magnesium tin oxide Mg2Sn9O13 in #12; r2SCAN; calculated band-gap energy: 0.00 eV
ZnSnSbP in #9; HSE06; calculated band-gap energy: 0.92 eV
Cu3InTe4 in P-4m2; HSE06; calculated band-gap energy: 0.00 eV
ordered GaSb0.75As0.25 in #121; DD-r²SCANH with spin-orbit coupling; calculated band-gap energy: 0.62 eV; vs experiment: GaSb0.75As0.25 (alloy, F-43m): band gap 0.68 eV (polycrystal, 300 K, optical)
cesium tetrabromogallate in #62; HSE06; calculated band-gap energy: 4.75 eV
InGa7As8 in F-43m; HSE06; calculated band-gap energy: 1.14 eV
ordered Ba0.5Sr0.5NiO3 in #187; r2SCAN; calculated band-gap energy: 1.67 eV
Ca(VO)2(PO4)2 in #43; r²SCAN+U; calculated band-gap energy: 1.69 eV
MgTa2O6 in Pnma; HSEsol; calculated band-gap energy: 5.22 eV; vs experiment: MgTa2O6 (P42/mnm): optical gap 4.28 eV (at an unstated temperature, from the absorption edge in transmission, on a single crystal)
marcasite-type RuTe2 in Pnnm; HSE06; calculated band-gap energy: 1.08 eV; vs experiment: RuTe2 (Pa-3): band gap 0.39 eV (single crystal, optical absorption)
Tb(SH)S in P21/m; HSE06 (remark: 4f levels left out); calculated band-gap energy: 3.02 eV
La8Ge5Te in #82; r2SCAN; calculated band-gap energy: 0.00 eV